Simulation summary

r2SCAN run on cubic C (space group Fd3̄m, no. 227) (remark: without LO-TO splitting) finished: ω_max(Γ) = 1325 1/cm [experimental value: highest zone-centre phonon 1332 cm⁻¹ (diamond, single crystal, T2g, Raman)]
r2SCAN run on tetragonal La₆ZnSnC₂ (space group P4/mmm, no. 123) finished: electronic density of states near the Fermi level (within about 0.2 eV) = 0.828 states/eV per atom
PBEsol run on cubic CsPbBr₃, uniaxially strained by +1.2% along [110] finished: direction-averaged hole mass mh (harmonic mean) = 0.136 m_e, E(ε) − E(0) = 0.248 meV/atom, stress along the uniaxial loading direction (positive for tension) = 0.170 GPa [experimental value: unstrained CsPbBr3 (Pnma): hole mass 0.26 m_e (angle-resolved photoelectron spectroscopy)]
PET-OMAD-S (machine-learned potential) run on PbSn4S5 (space group I4/mmm), -1.5% biaxial strain in the (001) plane finished: E(ε) − E(0) = 5.723 meV/atom, average of the two in-plane principal stresses (tension taken as positive) = -2.639 GPa
GW (G₀W₀@PBE) run on cubic MgO (space group Fm3̄m, no. 225), uniaxially strained by -1.5% along [110] finished: computed minimum vertical band gap = 6.957 eV [experimental value: unstrained MgO (Fm-3m): band gap 7.8 eV]
SevenNet-l3i5 (machine-learned potential) run on tetragonal Na₂Ge₂Cl₃Br₃ (space group P4̄m2, no. 115) finished: formation energy = -1.02 eV/atom
PBE run on trigonal LuCuNBr (space group P3m1, no. 156) finished: direction-averaged hole mass mh (harmonic mean) = 2.045 m_e
PBEsol run on monoclinic ordered Mg₀.₅Zn₀.₅O (space group Cm, no. 8), under biaxial strain of -2% in the (001) plane finished: distance from O to its farthest first-shell neighbor = 1.979 Å, relative change in the (001) interplanar spacing = 2.079 %
r2SCAN run on InSc3N4 (space group Pmm2) finished: distance from Sc to its farthest first-shell neighbor = 2.277 Å
PBE run on orthorhombic TiFe₃Co₂ (space group Cmmm, no. 65), under biaxial strain of -3% in the (010) plane (remark: doubtful) finished: a = 3.884 Å, b-axis length = 12.45 Å, lattice parameter c = 2.862 Å, mass density = 7.997 g/cm³, mean NN distance = 2.413 Å, minimum first-shell distance around Co = 2.413 Å
PBEsol run on cubic Ti₄C₃N (space group Pm3̄m, no. 221), uniaxially strained by +3% along [001] (remark: without LO-TO splitting) finished: ω_max(Γ) = 618 1/cm
PBE run on orthorhombic Ba₂TiSnO₆ (space group Amm2, no. 38), uniaxially strained by +2% along [001] finished: E(ε) − E(0) = 2.590 meV/atom, stress along the uniaxial loading direction (positive for tension) = 3.134 GPa
PBEsol run on TaNb2C3 (space group Immm) finished: electronic density of states near the Fermi level (within about 0.2 eV) = 0.338 states/eV per atom
PBEsol run on hexagonal Si₃As₃N (space group P6₃/m, no. 176), under biaxial strain of +1.5% in the (0001) plane finished: computed band gap = 0.23 eV
LDA run on stannite Cu2CdGeSe4 (space group I-42m), -1.2% biaxial strain in the (001) plane finished: E(ε) − E(0) = 1.586 meV/atom, average of the two in-plane principal stresses (tension taken as positive) = -0.957 GPa
PBEsol run on hexagonal WCoGe (space group P6̄2m, no. 189), under biaxial strain of -2% in the (101̄0) plane (remark: doubtful) finished: E(ε) − E(0) = 10.97 meV/atom
PBE run on tetragonal ordered Zr₀.₅Ti₀.₅O₂ (space group P4̄m2, no. 115) (remark: doubtful: it includes the strain energy of another functional's geometry) finished: formation energy = -3.09 eV/atom [experimental value: ZrTiO4 (alloy, Pbcn): formation enthalpy -2024 kJ/mol (298.15 K, oxide-melt solution calorimetry)]
PBEsol+D3(BJ) run on monoclinic Al₈Te₂Se₃S₃ (space group Cm, no. 8) (remark: doubtful: it includes the strain energy of another functional's geometry) finished: formation energy = -0.57 eV/atom
PET-OMat-S (machine-learned potential) run on monoclinic Al₈C₃Si₃ (space group Cm, no. 8), under biaxial strain of -2% in the (001) plane finished: E(ε) − E(0) = 7.439 meV/atom, average of the two in-plane principal stresses (tension taken as positive) = -3.789 GPa
PET-MAD-S 1.6 (machine-learned potential) run on rhombohedral Ga₇P₄As₃ (space group R3, no. 146), under biaxial strain of +0.5% in the (0001) plane finished: mean atomic volume = 21.5 Å³ per atom
PBE run on GeS, nanosheet, biaxial in-plane strain ε = -3% finished: E(ε) − E(0) = 13.72 meV/atom, mean normal membrane stress (tension positive) = -1.783 N/m
PBE run on CrFeB2 (space group I41md), +1% uniaxial strain along [110] finished: magnetic moment per atom = 0.49 Bohr magnetons per atom
LDA run on orthorhombic Cs₂Nb₂I₃Br₃ (space group Amm2, no. 38), under biaxial strain of -1% in the (001) plane finished: mean atomic volume = 32.0 Å³ per atom
LDA run on S (space group P3121) (remark: doubtful: it relaxed to a cell whose proportions differ from the given one's by over 8%) finished: mean atomic volume = 20.9 Å³ per atom [experimental value: S (Fddd): volume 26.15 Å³/atom (293 K, diffraction)]